Benchmark for vacancy-ordered double perovskite Rb2TiCl6 (Fm-3m)

Volume
- calculated, SCAN: 27.29 Å³/atom
- calculated, r2SCAN+D3(BJ): 26.76 Å³/atom
- calculated, vdW-DF-cx: 26.77 Å³/atom
- calculated, HSE: 28.86 Å³/atom
- calculated, HSEsol: 27.21 Å³/atom
- calculated, PET-OMAD-S (machine-learned potential): 26.99 Å³/atom
- calculated, GGA-PBEsol: 26.87 Å³/atom
- calculated, SevenNet-0 (machine-learned potential): 29.9 Å³/atom
- calculated, GGA-PBE: 29.9 Å³/atom
- calculated, rSCAN: 27.38 Å³/atom
- calculated, r²SCAN: 27.62 Å³/atom
- calculated, WC: 27.33 Å³/atom
- calculated, MACE-MPA-0 (machine-learned potential): 30.19 Å³/atom
- calculated, LDA: 24.22 Å³/atom
- experiment: 27.13 Å³/atom (diffraction)

Density
- calculated, GGA-PBE: 2.661 g/cm³
- calculated, r²SCAN: 2.883 g/cm³
- calculated, r2SCAN+rVV10: 3 g/cm³
- calculated, GGA-PBEsol: 2.963 g/cm³
- calculated, HSE: 2.751 g/cm³
- calculated, HSEsol: 2.93 g/cm³
- experiment: 2.92 g/cm³ (298 K)

Formation energy
- calculated, r2SCAN+D3(BJ): -2.18 eV/atom
- calculated, PBEsol+SOC: -1.895 eV/atom
- calculated, vdW-DF: -2.187 eV/atom
- calculated, LDA: -2.18 eV/atom
- calculated, WC: -2.013 eV/atom
- calculated, PET-OMAD-S (machine-learned potential): -1.874 eV/atom
- calculated, GGA-PBE: -1.866 eV/atom
- calculated, SCAN: -2.118 eV/atom
- calculated, PET-OMat-S+D3(BJ) (machine-learned potential): -2.11 eV/atom
- calculated, GGA-PBEsol: -1.895 eV/atom
- calculated, r²SCAN: -2.123 eV/atom
- calculated, SevenNet-0 (machine-learned potential): -1.902 eV/atom
- calculated, HSE: -1.946 eV/atom
- calculated, MS-B86bl: -1.812 eV/atom
- experiment: -1767 kJ/mol, or -2.035 eV/atom (formation enthalpy)
- experiment: -1778 kJ/mol, or -2.048 eV/atom (formation enthalpy, powder, 298.15 K, National Bureau of Standards evaluation of solution calorimetry and decomposition pressures)